Computed values

VMoI6 (P-31m, No. 162) by DFT-HSE06 => largest spin moment on one atom 2.253 μB
ZrNb7N8 (Cmmm) by DFT-PBEsol => energy of formation -1.31 eV/atom
ScPb2TaO6 (Amm2), +1% uniaxial strain along [001], other dimensions held by DFT-PBEsol => lowest optical phonon at the zone centre (negative if imaginary) 45.64 cm⁻¹
CoNiAl2 (P4/mmm, No. 123), external pressure of 4 GPa by DFT (LDA) (remark: without LO-TO splitting) => top optical phonon 410 cm-1
TaAs2 (C2/m) by PET-OMAD-S+D3(BJ) (machine-learned potential) => lowest optical phonon at the zone centre (negative if imaginary) 122.8 cm⁻¹
ordered Sn0.125Si0.875 (P-43m, No. 215), (001) in-plane biaxial strain of +1% by DFT (LDA) => energy relative to the unstrained cell 1.990 meV/atom, mean in-plane stress, positive in tension 1.460 GPa
TiGe (F-43m, No. 216) by WC => computed band gap 0.16 eV
CrTaTe4 (P2/m), spins alternating (001) planes by vdW-DF-cx => density of states within about 0.4 eV of the Fermi level 0.451 states/eV per atom, largest spin moment on one atom 2.704 μB
Fe2N3 (P-3m1, No. 164) by PET-OMat-S (machine-learned potential) => energy of formation 0.25 eV/atom
La2NCl3 (Ibam, No. 72), (001) in-plane biaxial strain of +0.5% by HSE06@PBE => computed smallest direct gap 4.747 eV
Au3AgSb (P2/m) by DFT-PBEsol => density of states within about 0.2 eV of the Fermi level 0.346 states/eV per atom
SrZn2Sb2 (P-3m1) by PBE+rVV10L => density of states within about 0.2 eV of the Fermi level 0.043 states/eV per atom
Cs3Fe2F7 (I4/mmm, No. 139) by PBE+U => net moment 0.00 μB/atom
B1 sodium hydride by PBE+D3 => volume 13.4 Å³/atom; vs experiment: volume = 14.53 Å³/atom (diffraction)
lead hafnate (Amm2, No. 38) by WC => energy of formation -2.70 eV/atom
KInS2 (R-3m, No. 166) by DFT-PBE => lowest optical phonon at the zone centre (negative if imaginary) 90.82 cm⁻¹, mean electronic relative permittivity 5.511, long-wavelength refractive index (mean over directions) 2.348, birefringence (extraordinary less ordinary index) -0.370
D022 titanium trialuminide (I4/mmm, No. 139), external pressure of 4.5 GPa by DFT-PBEsol => volume 15.0 Å³/atom
CdZnPBr (Cm, No. 8), keeping the FeZnPBr lattice by DFT (LDA) => density of states within about 0.4 eV of the Fermi level 0.162 states/eV per atom
Ga2AlPAs2 (I-4m2, No. 119), (001) in-plane biaxial strain of +1% by optB88-vdW => computed smallest direct gap 0.802 eV
ordered In0.5Al0.5 (R-3m, No. 166), external pressure of 4 GPa by DFT-PBEsol => volume 19.8 Å³/atom
β-Si3N4 (P63/m), +1% uniaxial strain along [0001], other dimensions held by DFT-PBEsol => computed band gap 3.94 eV; vs experiment: unstrained Si3N4 (amorphous): band gap = 5.0 eV (298 K)
CuPt-ordered AlGaAs2 (R3m) by DFT-HSE06 => computed smallest direct gap 1.744 eV
Cs2InBiCl6 (P4/mmm) by DFT-PBEsol => energy of formation -1.39 eV/atom
Pb5C4Ge (R3m, No. 160) by PET-MAD-S 1.6 (machine-learned potential) => volume 21.2 Å³/atom